Ti₂CAs [R3̄m] | HSE06 (remark: doubtful: it includes the strain energy of another functional's geometry) | formation energy -0.94 eV/atom
Lu₃N₂ [R3̄m] | PET-OMat-S (machine-learned potential) | formation energy -1.48 eV/atom
MgTi₂Rh₃ [P4/mmm] | PBEsol | phonon-limited resistivity at 300 K 44.6 μΩ cm
Mg₆Al₂N [Fm3̄m], with the lattice vectors of Mg₆Ga₂N | LDA | density of states within about 0.2 eV of the Fermi level 0.423 states/eV per atom
NaGaH₄ [F4̄3m] | HISS | volume 13.6 Å³/atom; vs measured: NaGaH4 (Cmcm): volume = 13.32 Å³/atom (diffraction)
NaBi₂TaO₆ [R3], biaxial ε_∥ = -1.5%, (101̄0) plane | HSEsol | calculated band gap 4.09 eV
CoNi₃Pd₂ [P3m1] | HSEsol | density of states within about 0.2 eV of the Fermi level 0.417 states/eV per atom | spin polarisation near the Fermi level -40.28 % | largest spin moment on one atom 2.008 μB
ScAl₂N₃ [I4̄m2] | PET-OMat-S (machine-learned potential) | formation energy -1.44 eV/atom
tilasite (CaMgAsO₄F), at 12 GPa | HSE06 | calculated band gap 6.90 eV
Ag₂GeSiS₄ [Fmm2] | r2SCAN (remark: without LO-TO splitting) | highest zone-center phonon frequency 523 cm-1
MgSn₂ [R32] | vdW-DF-cx | calculated band gap 0.00 eV
SrSe4 [Cmmm] | r²SCAN+rVV10 | volume 28.2 Å³/atom
GaAlO₃ [R3̄] | HSE06 | calculated smallest direct gap 6.144 eV; vs measured: GaAlO3 (alloy, R-3c): band gap = 6.45 eV (film, XPS energy-loss onset)
Mg₅Pd [P4/mmm] | MS-B86bl | volume 20.8 Å³/atom
TiTeH2 [R-3m], on the lattice of HfTeH2 | r²SCAN+rVV10 | mean distance to the nearest neighbour 2.164 Å | mean distance from the Ti site to its 7 nearest neighbours 2.120 Å
Ti6ZnAl [Pm-3] | PBEsol | phonon-limited resistivity at 300 K 40.3 μΩ cm